tetragonal CaFe2PbO6 in P4/mmm | PBE | mean atomic volume 11.3 Å^3/atom
monoclinic TiSiN2O in Cc, +1% uniaxial strain along [001], other dimensions held | HSEsol | calculated energy band gap 3.72 eV
orthorhombic Na3Fe2O4 in Cmcm | r2SCAN | total magnetic moment per atom 0.11 Bohr magnetons per atom
tetragonal FeMn2Ni in P4/mmm, on the lattice of FePt2Ni | LDA (remark: doubtful) | total magnetic moment per atom 1.35 Bohr magnetons per atom
hcp Cu in P63/mmc, +2.25% biaxial strain in the (10-10) plane | SevenNet-l3i5 (machine-learned potential) | mean atomic volume 12.0 Å^3/atom; vs experiment: unstrained Cu (Fm-3m): volume 11.81 Å³/atom (diffraction)
monoclinic PtNiAu2 in P2/m | PBEsol | mean atomic volume 14.9 Å^3/atom
Sr2RuSnO6 in I4/m, +1% uniaxial strain along [001] | MACE-MPA-0 (machine-learned potential) | mean atomic volume 13.3 Å^3/atom
NiSi2 in Fm-3m | PBE (remark: without LO-TO splitting) | top zone-centre optical mode 312 cm-1